Computed values

In experiments on SiC (P63mc), the longitudinal speed of sound is 12.03 km/s (ceramic, pressureless sintered Regular Hexoloy, residual porosity, density 3.152 g/cm3, ultrasonic) and the transverse speed of sound is 7.62 km/s (ceramic, pressureless sintered Regular Hexoloy, residual porosity, density 3.152 g/cm3, ultrasonic). In experiments on SiC (phase not stated), the Debye temperature is 1200 K (298 K). In experiments on SiC (α, P63mc), the Poisson's ratio is 0.16 (ceramic, 1% voids, 3.177 g/cm3).
Q: What does GFN1-xTB (tight binding) give for silicon carbide (space group R-3m, No. 166)?
A: The stiffness matrix element C44 is 102.5 GPa, the Poisson's ratio (Hill) is 0.238, the v<sub>L</sub> (polycrystal) is 11.28 km s⁻¹, the polycrystalline transverse sound velocity is 6.612 km s⁻¹ and the Debye temperature Θ<sub>D</sub> from the average sound velocity is 962.7 K.

Q: What does PET-OMat-S (machine-learned potential) give for ZrRuCoSi<sub>2</sub> (space group I-4m2, No. 119)?
A: The stiffness matrix element C44 is 85.66 GPa, the Poisson's ratio (Hill) is 0.287, the v<sub>L</sub> (polycrystal) is 6.512 km s⁻¹, the polycrystalline transverse sound velocity is 3.561 km s⁻¹ and the Debye temperature Θ<sub>D</sub> from the average sound velocity is 482.4 K.

Task: estimate the PET-OMAD-S+D3(BJ) (machine-learned potential) result for CuAu-ordered InGaP<sub>2</sub>.
Answer: stiffness matrix element C44 45.52 GPa, Poisson's ratio (Hill) 0.305, calculated Vickers hardness (empirical relation) 5.190 GPa, v<sub>L</sub> (polycrystal) 5.137 km s⁻¹, polycrystalline transverse sound velocity 2.720 km s⁻¹ and Debye temperature Θ<sub>D</sub> from the average sound velocity 322.9 K

Task: estimate the PBE+D3(BJ) result for BiPSTe<sub>2</sub> (space group R3m, No. 160).
Answer: stiffness matrix element C44 32.06 GPa, Poisson's ratio (Hill) 0.253, v<sub>L</sub> (polycrystal) 3.354 km s⁻¹, polycrystalline transverse sound velocity 1.928 km s⁻¹ and Debye temperature Θ<sub>D</sub> from the average sound velocity 215.1 K

Experiment gives Cu (Fm-3m) a C44 of 75.7 GPa (fcc), a Poisson's ratio of 0.35 (fcc), a longitudinal speed of sound of 4700 m/s, or 4.7 km/s (typical value), a transverse speed of sound of 2.27 km/s (approximate) and a Debye temperature of 315 K (3-layer polytype, calorimetric, Debye curve fitted where Cm = half of 3R).
Q: What does DFT-r2SCAN give for Cu (space group Fm-3m)?
A: The stiffness matrix element C44 is 91.56 GPa, the Poisson's ratio (Hill) is 0.342, the v<sub>L</sub> (polycrystal) is 5.084 km s⁻¹, the polycrystalline transverse sound velocity is 2.494 km s⁻¹ and the Debye temperature Θ<sub>D</sub> from the average sound velocity is 369.6 K.

Task: estimate the PET-OMat-S (machine-learned potential) result for Li2BrI (space group R3m).
Answer: stiffness matrix element C44 3.95 GPa

Q: What does rigid-ion Morse (force field) give for Zn<sub>2</sub>SnSiO<sub>6</sub> (space group R3, No. 146)?
A: The stiffness matrix element C44 is 41.49 GPa, the Poisson's ratio (Hill) is 0.313, the v<sub>L</sub> (polycrystal) is 6.379 km s⁻¹, the polycrystalline transverse sound velocity is 3.326 km s⁻¹ and the Debye temperature Θ<sub>D</sub> from the average sound velocity is 512.1 K.

Task: estimate the PET-OMat-S (machine-learned potential) result for HfCrAlC (space group P6<sub>3</sub>mc, No. 186).
Answer: stiffness matrix element C44 118.9 GPa, Poisson's ratio (Hill) 0.205, v<sub>L</sub> (polycrystal) 5.913 km s⁻¹, polycrystalline transverse sound velocity 3.603 km s⁻¹ and Debye temperature Θ<sub>D</sub> from the average sound velocity 492.9 K

Q: What does PET-OMat-S+D3(BJ) (machine-learned potential) give for InGa<sub>2</sub>As<sub>3</sub> (space group P6<sub>3</sub>mc, No. 186)?
A: The stiffness matrix element C44 is 25.59 GPa, the Poisson's ratio (Hill) is 0.283, the calculated Vickers hardness (empirical relation) is 4.596 GPa, the v<sub>L</sub> (polycrystal) is 4.338 km s⁻¹, the polycrystalline transverse sound velocity is 2.388 km s⁻¹ and the Debye temperature Θ<sub>D</sub> from the average sound velocity is 271.6 K.

Q: What does DFT-PBE give for CaMgNb<sub>2</sub>P<sub>4</sub> (space group P4/mmm, No. 123)?
A: The stiffness matrix element C44 is 47.51 GPa, the Poisson's ratio (Hill) is 0.267, the v<sub>L</sub> (polycrystal) is 6.652 km s⁻¹, the polycrystalline transverse sound velocity is 3.752 km s⁻¹ and the Debye temperature Θ<sub>D</sub> from the average sound velocity is 474.1 K.

Q: What does MACE-MPA-0+D3(BJ) (machine-learned potential) give for Al4TeSeS2 (space group P3m1)?
A: The stiffness matrix element C44 is 11.96 GPa.

Task: estimate the MACE-MPA-0 (machine-learned potential) result for CoCuAl (space group P3m1, No. 156).
Answer: stiffness matrix element C44 58.21 GPa

Task: estimate the PET-OMat-S (machine-learned potential) result for CdHgSeTe (space group P3m1).
Answer: stiffness matrix element C44 11.43 GPa, Poisson's ratio (Hill) 0.344, v<sub>L</sub> (polycrystal) 2.915 km s⁻¹, polycrystalline transverse sound velocity 1.421 km s⁻¹ and Debye temperature Θ<sub>D</sub> from the average sound velocity 147.4 K

Task: estimate the DFT-PBEsol result for Ga<sub>2</sub>AsSb (space group P3m1, No. 156) (keeping the Al<sub>2</sub>AsSb lattice).
Answer: stiffness matrix element C44 27.67 GPa, Poisson's ratio (Hill) 0.246, v<sub>L</sub> (polycrystal) 4.276 km s⁻¹, polycrystalline transverse sound velocity 2.483 km s⁻¹ and Debye temperature Θ<sub>D</sub> from the average sound velocity 276.8 K

Task: estimate the PET-OMat-S+D3(BJ) (machine-learned potential) result for MgCd<sub>2</sub>ZnTe<sub>4</sub> (space group P3m1, No. 156).
Answer: stiffness matrix element C44 10.60 GPa, Poisson's ratio (Hill) 0.355, v<sub>L</sub> (polycrystal) 3.318 km s⁻¹, polycrystalline transverse sound velocity 1.571 km s⁻¹ and Debye temperature Θ<sub>D</sub> from the average sound velocity 164.7 K

Experiment gives ZrN (Fm-3m) a C44 of 138 GPa (rock salt), a Poisson's ratio of 0.25 and a Debye temperature of 515 K (B1, calorimetric, computed per mole of metal atoms, not per mole of all atoms, low-temperature specific heat).
Task: estimate the DFT-r2SCAN result for B1 zirconium nitride.
Answer: stiffness matrix element C44 127.8 GPa, Poisson's ratio (Hill) 0.248, v<sub>L</sub> (polycrystal) 8.119 km s⁻¹, polycrystalline transverse sound velocity 4.697 km s⁻¹ and Debye temperature Θ<sub>D</sub> from the average sound velocity 676.7 K

Q: What does PET-OMat-S (machine-learned potential) give for IrPtCu (space group P3m1, No. 156)?
A: The stiffness matrix element C44 is 76.85 GPa, the Poisson's ratio (Hill) is 0.319, the v<sub>L</sub> (polycrystal) is 4.526 km s⁻¹, the polycrystalline transverse sound velocity is 2.335 km s⁻¹ and the Debye temperature Θ<sub>D</sub> from the average sound velocity is 321.9 K.

Q: What does PET-MAD-S 1.6 (machine-learned potential) give for Sc<sub>4</sub>Ga<sub>3</sub>AlN<sub>8</sub> (space group P-4, No. 81)?
A: The stiffness matrix element C44 is 85.13 GPa, the Poisson's ratio (Hill) is 0.330, the v<sub>L</sub> (polycrystal) is 7.565 km s⁻¹, the polycrystalline transverse sound velocity is 3.811 km s⁻¹ and the Debye temperature Θ<sub>D</sub> from the average sound velocity is 544.9 K.

Task: estimate the PET-MAD-S 1.6 (machine-learned potential) result for ZrSiO (space group P4/nmm, No. 129).
Answer: stiffness matrix element C44 106.2 GPa, Poisson's ratio (Hill) 0.216, v<sub>L</sub> (polycrystal) 7.549 km s⁻¹, polycrystalline transverse sound velocity 4.544 km s⁻¹ and Debye temperature Θ<sub>D</sub> from the average sound velocity 631.9 K

Q: What does SevenNet-0 (machine-learned potential) give for CoPtAl<sub>2</sub> (space group P4/mmm, No. 123)?
A: The stiffness matrix element C44 is 61.25 GPa, the Poisson's ratio (Hill) is 0.401, the v<sub>L</sub> (polycrystal) is 4.710 km s⁻¹, the polycrystalline transverse sound velocity is 1.912 km s⁻¹ and the Debye temperature Θ<sub>D</sub> from the average sound velocity is 273.3 K.

Task: estimate the DFT-PBE result for In<sub>4</sub>SbAs<sub>2</sub>P (space group P-42m, No. 111) (remark: doubtful).
Answer: stiffness matrix element C44 25.47 GPa, Poisson's ratio (Hill) 0.300, calculated Vickers hardness (empirical relation) 3.286 GPa, v<sub>L</sub> (polycrystal) 3.828 km s⁻¹, polycrystalline transverse sound velocity 2.047 km s⁻¹ and Debye temperature Θ<sub>D</sub> from the average sound velocity 218.0 K

Q: What does PET-OMat-S+D3(BJ) (machine-learned potential) give for SrReH9 (space group P63/mmc)?
A: The stiffness matrix element C44 is 22.66 GPa.

Experimentally, Bi (R-3m) has a Poisson's ratio of 0.33 (293 K, isotropic solid).
Task: estimate the DFT-PBE result for simple cubic bismuth (space group Pm-3m, No. 221).
Answer: stiffness matrix element C44 5.53 GPa and Poisson's ratio (Hill) 0.337

Task: estimate the DFT-PBEsol result for SbO2 (space group Fm-3m) (on the lattice of BiO2).
Answer: stiffness matrix element C44 14.84 GPa, Poisson's ratio (Hill) 0.342, v<sub>L</sub> (polycrystal) 4.837 km s⁻¹, polycrystalline transverse sound velocity 2.369 km s⁻¹ and Debye temperature Θ<sub>D</sub> from the average sound velocity 333.4 K

Task: estimate the PET-OMAD-S (machine-learned potential) result for InGaB2N4 (space group P3m1).
Answer: stiffness matrix element C44 102.8 GPa, Poisson's ratio (Hill) 0.339, v<sub>L</sub> (polycrystal) 7.449 km s⁻¹, polycrystalline transverse sound velocity 3.676 km s⁻¹ and Debye temperature Θ<sub>D</sub> from the average sound velocity 581.2 K

When CdTe (F-43m) is measured, the Debye temperature is 158 K. When CdTe (zincblende, F-43m) is measured, the Poisson's ratio is 0.41, the longitudinal speed of sound is 3.4 km/s (300 K) and the transverse speed of sound is 1.7 km/s (300 K).
Q: What does DFT-PBEsol give for rock-salt cadmium telluride (space group Fm-3m, No. 225)?
A: The stiffness matrix element C44 is 15.06 GPa, the Poisson's ratio (Hill) is 0.334, the v<sub>L</sub> (polycrystal) is 3.392 km s⁻¹, the polycrystalline transverse sound velocity is 1.695 km s⁻¹ and the Debye temperature Θ<sub>D</sub> from the average sound velocity is 188.5 K.

When BaTiO3 (P4mm) is measured, the Poisson's ratio is 0.34 (ceramic, 298 K, about 99% dense, ultrasonic), the longitudinal speed of sound is 5.65 km/s (density 5.5 g/cm3) and the transverse speed of sound is 3.16 km/s (ceramic, poled, 90° cut to poling axis).
Q: What does PET-OMAD-S (machine-learned potential) give for rhombohedral barium titanate (space group R3m, No. 160)?
A: The stiffness matrix element C44 is 39.81 GPa, the Poisson's ratio (Hill) is 0.299, the v<sub>L</sub> (polycrystal) is 5.529 km s⁻¹, the polycrystalline transverse sound velocity is 2.959 km s⁻¹ and the Debye temperature Θ<sub>D</sub> from the average sound velocity is 420.8 K.

Q: What does PET-OMAD-S (machine-learned potential) give for In<sub>4</sub>Ga<sub>2</sub>P<sub>3</sub>Sb<sub>3</sub> (space group P3m1, No. 156)?
A: The stiffness matrix element C44 is 21.82 GPa, the Poisson's ratio (Hill) is 0.296, the calculated Vickers hardness (empirical relation) is 3.767 GPa, the v<sub>L</sub> (polycrystal) is 4.044 km s⁻¹, the polycrystalline transverse sound velocity is 2.178 km s⁻¹ and the Debye temperature Θ<sub>D</sub> from the average sound velocity is 238.9 K.

When Te (P3121) is measured, the C44 is 31.8 GPa (single crystal), the Poisson's ratio is 0.33 (hexagonal), the longitudinal speed of sound is 2610 m/s (hexagonal, 293 K), the transverse speed of sound is 1.41 km/s (polycrystal, 98% dense, ultrasonic pulse-echo) and the Debye temperature is 152 K (calorimetric, limit T to 0 K).
Q: What does PBE+D3(BJ) give for tellurium-I?
A: The stiffness matrix element C44 is 47.43 GPa, the Poisson's ratio (Hill) is 0.232, the v<sub>L</sub> (polycrystal) is 3.221 km s⁻¹, the polycrystalline transverse sound velocity is 1.904 km s⁻¹ and the Debye temperature Θ<sub>D</sub> from the average sound velocity is 197.7 K.

Q: What does EAM (force field) give for ZrTa (space group P-3m1, No. 164) (remark: doubtful: it relaxed to a cell whose proportions differ from the given one's by over 8%)?
A: The stiffness matrix element C44 is 25.57 GPa and the Poisson's ratio (Hill) is 0.420.

Experiment gives Ag (Fm-3m) a C44 of 45.3 GPa (single crystal, 298 K).
Q: What does DFT-r2SCAN give for 3C-silver?
A: The stiffness matrix element C44 is 45.96 GPa.

Q: What does MACE-MPA-0 (machine-learned potential) give for In6P5N (space group P31m)?
A: The stiffness matrix element C44 is 24.46 GPa, the Poisson's ratio (Hill) is 0.327, the calculated Vickers hardness (empirical relation) is 4.215 GPa, the v<sub>L</sub> (polycrystal) is 4.712 km s⁻¹, the polycrystalline transverse sound velocity is 2.389 km s⁻¹ and the Debye temperature Θ<sub>D</sub> from the average sound velocity is 275.4 K.